Computed values

formula & space group & method & volume [Å³/atom] & expt. \\
\hline
NbC & Immm, No. 71 & PBE & 11.3 & NbC (Fm-3m): volume 11.16 Å³/atom (diffraction) \\